Formula; Symmetry; Case; Functional; Remark; Result; experiment
rhombohedral In₂CS; R3m; -; PET-OMAD-S (machine-learned potential); -; "elastic modulus C44 20.23 GPa; Poisson's ratio νH in the Hill approximation 0.308; longitudinal sound speed in the polycrystalline material 4.506 km/s; polycrystalline transverse sound velocity 2.374 km/s; elastic Debye temperature θD 288.3 K"; -
monoclinic CDP; P2₁/m; -; revPBE; doubtful: it includes the strain energy of another functional's geometry; ΔEf -1.73 eV atom⁻¹; formation enthalpy = -374 kcal/mol (298 K)
(1 1 0) CsCl-type CdSc surface; -; 14.8 Å thin film; PBE; -; density of states N(E) averaged over approximately EF ± 0.2 eV 1.270 states/eV per atom; -
hafnium digermanide; -; slab model of the (001) surface, thickness ≈ 9 Å; PBE; -; density of states N(E) averaged over approximately EF ± 0.2 eV 0.316 states/eV per atom; -
tetragonal niobium phosphide; I4₁md; -; PET-MAD-S 1.6+D3(BJ) (machine-learned potential); -; V/N 15.7 Å³ per atom; -
tetragonal CuAl₄ intermetallic; I4/mmm; Fe_{Cu}, substituted fraction x = 1/5; PBE; -; substitution energy -0.44 eV; -
HfTi4N5; R-3m; O substituting for N (site 2 of 3), 1 in 20; SevenNet-0 (machine-learned potential); -; substitution energy -1.32 eV; -
Sr2HfTiO6; I4/m; -; SevenNet-0+D3(BJ) (machine-learned potential); -; V/N 12.8 Å³ per atom; -
monoclinic ordered Cs₃.₅K₂.₅InAs₃; Pm; -; PBE; -; ΔEf -0.39 eV atom⁻¹; -
rhombohedral ordered In₀.₂Ga₀.₄Al₀.₄Sb; R3m; Sn_{Sb} (next to 1 Al and 3 Ga), substituted fraction x = 1/20; PBE; -; substitution energy 0.73 eV; -
trigonal ordered CuGa₀.₅Al₀.₅O₂; P-3m1; neutral V_{Ga}, 32-site supercell; PBEsol; -; "total magnetization of the cell 3 μ_B; maximum spin magnetic moment on a single atom 0.237 μ_B"; -
monoclinic yttrium niobate; P2₁; -; PBE; -; orientationally averaged effective hole mass (harmonic average) 1.738 m_0; -
Ga3AlAs4; P3m1; (11-20) surface, 8.0 Å film; PBEsol; -; specific surface energy 0.62 J m⁻²; -
tetragonal ZIS; I4₁/amd; -; HSEsol; -; "calculated largest eigenvalue gap in the neighborhood of the Fermi level 2.376 eV; calculated ε(lowest unoccupied) − ε(highest occupied) 2.376 eV"; ZnIn2S4 (phase not stated): band gap = 2.99 eV (single crystal, 91 K)
tetragonal barium manganese arsenide; I4/mmm; La_{Ba}, substituted fraction x = 1/5; r²SCAN; -; "total magnetization of the cell 0.005 μ_B; maximum spin magnetic moment on a single atom 3.805 μ_B"; -
Pb3SSeTe; P3m1; (11-20) surface, 6.6 Å film; PBE; -; calculated energy gap 0.70 eV; -
(0001) rhombohedral aluminium sulfide surface; R-3c; 10.9 Å thin film; LDA; -; conduction band minimum below the vacuum level 5.91 eV; -
zinc-blende ZnS; F-43m; -; PBE; -; V/N 20.2 Å³ per atom; volume = 20.51 Å³/atom (diffraction)
thortveitite-type yttrium pyrosilicate; -; -; PBE; -; ΔEf -3.21 eV atom⁻¹; -
monoclinic ordered Sn₀.₅Ge₂Si₀.₅N₄; C2/m; -; PBEsol; -; "a 10.13 Å; lattice constant b 5.840 Å; length of lattice vector c 5.895 Å; cell angle beta (conventional cell) 125.0 °"; -
orthorhombic ordered Al₀.₅In₀.₅P₀.₂₅As₀.₅Sb₀.₂₅; Cmmm; -; PBEsol; doubtful: the cell and its end members may not have kept one structure; formation energy referenced to the Cmmm phases of In₄PAs₂Sb and Al₄PAs₂Sb 62.22 meV atom⁻¹; -
rhombohedral Ti₇CN₆; R-3m; O_{N} (site 2 of 3), 16.7% O substitution; PBEsol; -; "a 2.985 Å; length of lattice vector c 51.35 Å; average bond length at the dopant site (6 nearest neighbors) 2.187 Å; relative change in mean atomic volume 0.599 %"; -
orthorhombic palladium nickel germanide (PdNiGe₂); Pmn2₁; (0 1 0) face, 11.2 Å thin film; r²SCAN; -; WF 4.64 eV; -
6H-SiC; P63mc; neutral Si interstitial, 48-atom cell, C-rich; LAK; doubtful: it includes the strain energy of another functional's geometry; formation energy E_f 11.36 eV; -